[r²SCAN] Au2AgGe (Amm2): average volume per atom = 17.7 Å³/atom
[GGA-PBEsol] sigma-Ni2P2O7 (P21/c) (remark: not the ground state): average volume per atom = 10.2 Å³/atom [experiment: volume = 10.42 Å³/atom (diffraction)]
[GGA-PBEsol] ZnCd3S3Se (P1): average volume per atom = 24.1 Å³/atom
[GGA-PBEsol] AgAlTe2 (Pm): average volume per atom = 26.9 Å³/atom [experiment: AgAlTe2 (I-42d): volume = 29.31 Å³/atom (diffraction)]
[PET-OMAD-S (machine-learned potential)] Hf2ZrNb2N5 (R3m), uniaxially strained by +3.6% along [11-20]: average volume per atom = 11.2 Å³/atom
[GGA-PBE] CuPt-ordered InGaAs2, +1.6% isotropic strain within the (0001) plane: average volume per atom = 27.3 Å³/atom
[SevenNet-l3i5 (machine-learned potential)] InSb: average volume per atom = 36.7 Å³/atom [experiment: volume = 33.98 Å³/atom (diffraction)]
[GGA-PBE] K4AsF (R-3m): average volume per atom = 31.9 Å³/atom
[PBE+D3(BJ)] Au5HI4 (I4/mmm): average volume per atom = 30.5 Å³/atom
[rVV10] RuPBr (P-6m2), at 0.5 GPa: average volume per atom = 21.0 Å³/atom
[PET-OMAD-S (machine-learned potential)] InAlPSb (Pmm2), at 2 GPa: average volume per atom = 20.9 Å³/atom
[RPBE+D3] MgZnNBr (R3m), at 1 GPa: average volume per atom = 15.4 Å³/atom
[LDA] SnSi3 (P3m1), uniaxially strained by +1.2% along [1-100]: average volume per atom = 22.7 Å³/atom
[GGA-PBE] FeCoNi2B4 (Cm): average volume per atom = 8.0 Å³/atom
[SevenNet-0 (machine-learned potential)] La2ScAlO6 (R-3), +1.6% isotropic strain within the (0001) plane: average volume per atom = 12.6 Å³/atom
[MACE-MPA-0 (machine-learned potential)] Fe5Co4Mn (P4/mmm): average volume per atom = 11.6 Å³/atom